First-principles data

- BaYPt2 (P4/mmm): HSEsol+SOC mean density of states in a window of roughly ±0.2 eV centred on EF 0.361 states/eV per atom, average electron speed at the Fermi level 6.435 10⁵ m/s
- CrMn2Pd (No. 225): r2SCAN+rVV10 mean density of states in a window of roughly ±0.2 eV centred on EF 0.782 states/eV per atom, average electron speed at the Fermi level 2.478 10⁵ m/s, spin polarization around the Fermi energy -5.42 %, max. atomic spin moment ms 4.049 μB
- LaAgZn2 (No. 216), on the lattice of ScAgZn2: HISS mean density of states in a window of roughly ±0.2 eV centred on EF 0.252 states/eV per atom, average electron speed at the Fermi level 6.429 10⁵ m/s
- VIrO4 (Cmmm): AM05 mean density of states in a window of roughly ±0.2 eV centred on EF 0.606 states/eV per atom, spin polarization around the Fermi energy 49.43 %, max. atomic spin moment ms 0.730 μB
- ThCr2Si2-type LaCo2P2, at 6 GPa: r2SCAN+SOC mean density of states in a window of roughly ±0.2 eV centred on EF 0.558 states/eV per atom, max. atomic spin moment ms 0.666 μB, maximum absolute m_orb over all atomic sites 0.014 μB [expt.: LaCo2P2 (tetragonal ThCr2Si2-type, I4/mmm) at ambient pressure: ordered moment = 0.44 μB (for Co, neutron powder diffraction)]
- Ba2RuRhGe2 (No. 115), +1% uniaxial strain along [100]: SCAN+rVV10 mean density of states in a window of roughly ±0.2 eV centred on EF 0.551 states/eV per atom, strain energy Es 0.753 meV atom⁻¹, uniaxial stress (+ tensile, − compressive) 1.197 GPa
- Hf3C2 (P-3m1), on the lattice of Sc3C2: DFT-LDA mean density of states in a window of roughly ±0.2 eV centred on EF 0.546 states/eV per atom
- VIrSb (No. 216), at 2.5 GPa: r2SCAN+rVV10 mean density of states in a window of roughly ±0.2 eV centred on EF 0.609 states/eV per atom, average electron speed at the Fermi level 2.384 10⁵ m/s, spin polarization around the Fermi energy 100 %, max. atomic spin moment ms 1.177 μB
- Sc3Bi2Se (No. 71), on the lattice of Sc3Sb2Se: HSE mean density of states in a window of roughly ±0.2 eV centred on EF 0.313 states/eV per atom
- Mn4Fe2GeSi (No. 115), at 8 GPa: AM05 (remark: doubtful) mean density of states in a window of roughly ±0.2 eV centred on EF 0.436 states/eV per atom, spin polarization around the Fermi energy 69.45 %, max. atomic spin moment ms 2.470 μB
- AlSc2In (Cmcm), on the lattice of MgSc2In: HSEsol mean density of states in a window of roughly ±0.2 eV centred on EF 0.407 states/eV per atom
- Ti7Al (No. 123): HSE (remark: doubtful: the average over energy may be far from the value at the Fermi level itself, and can even change the other way) mean density of states in a window of roughly ±0.2 eV centred on EF 0.750 states/eV per atom
- ScAg2Al3 (No. 191): DFT-LDA mean density of states in a window of roughly ±0.2 eV centred on EF 0.291 states/eV per atom
- YHfZr2N (No. 123), on the lattice of ScHfZr2N: HSEsol+SOC mean density of states in a window of roughly ±0.2 eV centred on EF 0.738 states/eV per atom
- CoPt3 (Pm-3m): HSE mean density of states in a window of roughly ±0.2 eV centred on EF 0.494 states/eV per atom, spin polarization around the Fermi energy 1.36 %, max. atomic spin moment ms 2.479 μB [expt.: ordered moment = 1.64 μB (Cu3Au type, for Co, atomically ordered)]
- BaHgGa2Al (No. 119): GGA-PBEsol mean density of states in a window of roughly ±0.2 eV centred on EF 0.298 states/eV per atom, G_Hill 35.71 GPa, Young's modulus (Voigt–Reuss–Hill average) 88.22 GPa, elastic stiffness constant C11 95.32 GPa, elastic stiffness constant C12 24.79 GPa, elastic stiffness constant C13 40.99 GPa
- VTaSi (No. 129), on the lattice of HfTaSi: SCAN mean density of states in a window of roughly ±0.2 eV centred on EF 0.836 states/eV per atom
- ordered Si0.5Ge0.125Sn0.375 (No. 3), +1.2% uniaxial strain along [001]: DFT-LDA mean density of states in a window of roughly ±0.2 eV centred on EF 0.037 states/eV per atom
- B20 PtAl, -1.6% biaxial strain in the (111) plane: HSE mean density of states in a window of roughly ±0.2 eV centred on EF 0.149 states/eV per atom, strain energy Es 7.824 meV atom⁻¹, average in-plane stress (σxx + σyy)/2 (tensile > 0) -5.584 GPa
- SnZr3CGe3 (No. 156): MS-B86bl mean density of states in a window of roughly ±0.2 eV centred on EF 0.489 states/eV per atom
- Au5Tl (No. 65): PBEsol+SOC mean density of states in a window of roughly ±0.2 eV centred on EF 0.321 states/eV per atom
- ordered Ta0.5Nb0.5V2 (No. 216): r2SCAN+SOC mean density of states in a window of roughly ±0.2 eV centred on EF 1.479 states/eV per atom
- zirconium disilicide (No. 180): WC mean density of states in a window of roughly ±0.2 eV centred on EF 0.438 states/eV per atom, relative energy E_rel (reference: Cmcm structure) 131.0 meV atom⁻¹
- CsCl-type PdAl: TM mean density of states in a window of roughly ±0.2 eV centred on EF 0.320 states/eV per atom, average electron speed at the Fermi level 10.29 10⁵ m/s
- V5Pd (Cmmm): GGA-PBEsol mean density of states in a window of roughly ±0.2 eV centred on EF 0.899 states/eV per atom, G_Hill 79.84 GPa, Young's modulus (Voigt–Reuss–Hill average) 212.2 GPa, orientationally averaged unscreened plasma frequency 4.463 eV, directionally averaged resistivity–mean free path product 9.235 10⁻¹⁶ Ω m², ν (Hill average) 0.329
- Sc3C2 (R-3m), on the lattice of Sc3N2: GGA-PBEsol mean density of states in a window of roughly ±0.2 eV centred on EF 0.555 states/eV per atom
- L11 PtCu (No. 166), +3% biaxial strain in the (11-20) plane: MS1 mean density of states in a window of roughly ±0.2 eV centred on EF 0.437 states/eV per atom, average electron speed at the Fermi level 7.441 10⁵ m/s, strain energy Es 26.66 meV atom⁻¹, average in-plane stress (σxx + σyy)/2 (tensile > 0) 11.71 GPa
- TiAgCu4 (F-43m): HSE mean density of states in a window of roughly ±0.2 eV centred on EF 0.475 states/eV per atom
- Sr3InO (No. 221), on the lattice of Ba3InO: HSE12s+SOC mean density of states in a window of roughly ±0.2 eV centred on EF 0.661 states/eV per atom
- Heusler Co2MnGa, +1% biaxial strain in the (111) plane: GGA-PBEsol mean density of states in a window of roughly ±0.2 eV centred on EF 0.577 states/eV per atom, average electron speed at the Fermi level 1.884 10⁵ m/s, spin polarization around the Fermi energy 72.74 %, max. atomic spin moment ms 2.665 μB, strain energy Es 3.370 meV atom⁻¹, average in-plane stress (σxx + σyy)/2 (tensile > 0) 4.677 GPa [expt.: unstrained Co2MnGa (L21, Fm-3m): ordered moment = 3 μB (for Mn)]
- RhPdCuAl (No. 216), +1% biaxial strain in the (111) plane: GGA-PBEsol mean density of states in a window of roughly ±0.2 eV centred on EF 0.282 states/eV per atom, average electron speed at the Fermi level 6.205 10⁵ m/s, strain energy Es 3.098 meV atom⁻¹, average in-plane stress (σxx + σyy)/2 (tensile > 0) 3.726 GPa
- MgAu2Sn (No. 123): GGA-PBEsol mean density of states in a window of roughly ±0.2 eV centred on EF 0.318 states/eV per atom, elastic stiffness constant C11 126.3 GPa, elastic stiffness constant C12 61.03 GPa, elastic stiffness constant C13 91.51 GPa, elastic stiffness constant C33 129.1 GPa, elastic stiffness constant C44 18.78 GPa